Simulation summary

[DFT-LDA] γ-germanium nitride, C_N defect, substituted fraction x = 1/16 (remark: doubtful: the cell isn't fully relaxed): energy of substitution = 3.96 eV
[r2SCAN+D3(BJ)] Al2GaB3N3P3 (P-62m), Si substituting for Al, 1 in 6 (remark: doubtful: it includes the strain energy of another functional's geometry): energy of substitution = 0.15 eV
[hybrid DFT (HSE06)] CsRbKCrF6 (F-43m): calculated E_gap = 6.00 eV
[DFT (PBEsol)] RuCo6 (C2/m) (remark: doubtful): unit-cell edge length a = 7.864 angstrom, unit cell dimension b = 3.495 angstrom, lattice parameter c = 5.535 angstrom
[PET-OMat-S (machine-learned potential)] zinc-blende CuCl (F-43m): volume per atom = 19.7 Å³/atom [measured: volume = 19.90 Å³/atom (diffraction)]
[DFT (r2SCAN)] CaMg14Mn (Amm2): electronic DOS in a window of about ±0.4 eV centered on the Fermi energy = 0.439 states/eV per atom, spin polarization near the Fermi level = -9.58 %, maximum atom-resolved spin moment = 4.119 Bohr magnetons
[DFT (PBEsol)] Si2CGe (P3m1), Ge_C⁰ defect (site 2 of 2), 32-site supercell, all Δμ = 0 relative to the elemental phases: E_f = 0.13 eV
[DFT (PBEsol)] HfWN2 (P-6m2), Cl_N defect, substituted fraction x = 1/18: energy of substitution = 4.90 eV